Ta2CrN3 (P-62m), at 6 GPa by PET-OMat-S (machine-learned potential) → volume per atom 10.6 Å³ per atom
SnGe3 (P-3m1), +0.8% biaxial strain in the (0001) plane by LDA → volume per atom 24.8 Å³ per atom
cubic potassium tantalate by CHGNet 0.3.0 (machine-learned potential) → volume per atom 13.1 Å³ per atom [measured: volume 12.69 Å³/atom (298 K, diffraction)]
Mo1 Se1 Te1 (R3m), sheared by +3% between the [1-100] and [0001] axes by PW91 (remark: doubtful) → conduction-band effective mass 0.53 m₀
Bi2Te3 (R-3m) by PBE+D3 → calculated energy band gap 0.25 eV [measured: band gap 0.13 eV (trigonal)]
MnCoNi6 intermetallic (P4/mmm) by PBEsol → density of states N(E) averaged over approximately EF ± 0.2 eV 1.180 states/eV per atom, DOS spin polarization near EF -60.88 %, maximum site-projected spin moment 3.224 Bohr magnetons
palladium monosilicide (PdSi) (Pm-3m) by PBEsol → stiffness matrix element C44 46.34 GPa, Poisson's ratio from the Hill-averaged bulk and shear moduli 0.419, longitudinal wave speed cL in a polycrystal 5.194 km/s, transverse wave speed cT in a polycrystalline solid 1.943 km/s, θD from the mean sound velocity 273.8 K
Sc3AlN4 (Pm), on the lattice of In3AlN4 by PBEsol → incompressibility 118 GPa
LaPb3 intermetallic (Pm-3m) by AM05 (remark: doubtful) → density of states N(E) averaged over approximately EF ± 0.2 eV 0.673 states/eV per atom, ⟨vF⟩ 5.171 10⁵ m/s
SrAl2HfO6 (strontium aluminum hafnium oxide) (P4/mmm), P = 1.5 GPa by PBE (remark: doubtful) → hole effective mass (harmonic mean over directions) 0.858 m₀
antiperovskite rubidium auride oxide (Pm-3m) by PW91 → incompressibility 16 GPa
FeCoPtNi intermetallic (Pmmm), sheared by +4.5% between the [010] and [100] axes by WC → density of states N(E) averaged over approximately EF ± 0.2 eV 0.720 states/eV per atom, ⟨vF⟩ 3.525 10⁵ m/s, DOS spin polarization near EF -40.59 %, maximum site-projected spin moment 2.868 Bohr magnetons
Br1 Cl1 P2 Zr2, freestanding sheet, under an in-plane biaxial strain of +2% by PET-OMat-S (machine-learned potential) → strain energy Es 2.998 meV per atom, average in-plane stress (tensile positive) 1.050 N/m
As1 Br3 Cu1 Rb4 (P-6m2) by PBE → cell length a 10.15 angstrom, c lattice constant 4.407 angstrom, crystallographic density Dx 3.039 g cm⁻³, mean NN distance 3.186 angstrom
AuIn (Pm-3m) by PBEsol → density of states N(E) averaged over approximately EF ± 0.2 eV 0.441 states/eV per atom, energy per atom referenced to the Cmmm structure 27.94 meV per atom
MgSc2SnO6 (magnesium scandium tin oxide) (Imm2) by PBE (remark: doubtful: it includes the strain energy of another functional's geometry) → formation energy from the elements -2.58 eV atom⁻¹
Ta2MoSi6 (C222) by MACE-MPA-0 (machine-learned potential) → volume per atom 14.1 Å³ per atom
HfVRe intermetallic (Imma) by PET-MAD-S 1.6 (machine-learned potential) → formation energy from the elements -0.41 eV atom⁻¹
SnWO5 (tin tungsten oxide) (I4mm), in the unit cell of TiWO5 by PBEsol (remark: doubtful) → conduction-band effective mass 1.11 m₀
InGa2AlP4 (Pm), +2% uniaxial strain along [001] by PBE → calculated energy band gap 1.13 eV
Pt1 S1 Se1, freestanding sheet, under an in-plane biaxial strain of +1.6% by PBEsol → strain energy Es 5.379 meV per atom, average in-plane stress (tensile positive) 1.537 N/m
CrGe2S3 (Immm), -2.4% uniaxial strain along [001] by PBEsol → magnetic moment 0.67 μB/atom
NiW (R-3m), on the lattice of NiFe by PW91 → magnetic moment 0.00 μB/atom
CsMgBiH6 (cesium magnesium bismuth hydride) (P3m1) by SevenNet-0 (machine-learned potential) → volume per atom 18.8 Å³ per atom
Br1 Cs1 Ge1 I2 (Pmmm) by SevenNet-0 (machine-learned potential) → volume per atom 40.6 Å³ per atom
Zr3Al3C5 (zirconium aluminum carbide) (P6_3/mmc), (0001)-plane biaxial strain: +2%, cell clamped out of plane by r2SCAN → density of states N(E) averaged over approximately EF ± 0.4 eV 0.090 states/eV per atom, strain energy Es 15.95 meV per atom, mean biaxial stress (tension positive) 9.994 GPa
Cl1 Cr2 P1 (P-4m2) by PBE (remark: doubtful: the cell is unstable against strain in DFT) → stiffness matrix element C11 74.40 GPa, stiffness matrix element C12 15.00 GPa, stiffness matrix element C13 38.35 GPa, stiffness matrix element C33 127.1 GPa, stiffness matrix element C44 -14.20 GPa
TiW3 intermetallic (P2/m), +1.5% strain along the [001] axis, no transverse cell relaxation by EAM (force field) → strain energy Es 4.322 meV per atom, σ (uniaxial, tension positive) 5.579 GPa
TiO2 (P6222) by PBE → cell length a 5.756 angstrom, c lattice constant 6.324 angstrom, crystallographic density Dx 2.192 g cm⁻³, mean NN distance 1.822 angstrom, closest interatomic contact involving titanium 1.822 angstrom [measured: TiO2 (rutile, P42/mnm): density 4.1 g/cm³ (powder)]
N1 Se1 Ta1 (P2_1/c) by r2SCAN → density of states N(E) averaged over approximately EF ± 0.4 eV 0.109 states/eV per atom
ordered TiGa0.5Al0.5 (Cmmm), uniaxially strained by +0.75% along [010] by PBE → cell length a 5.616 angstrom, unit-cell edge length b 8.122 angstrom, c lattice constant 2.817 angstrom, crystallographic density Dx 4.974 g cm⁻³, mean NN distance 2.808 angstrom, distance from aluminum to the closest atom in its first coordination shell 2.808 angstrom
Cd1 S2 Se1 Zn2 (P3m1) by PBEsol → volume per atom 22.0 Å³ per atom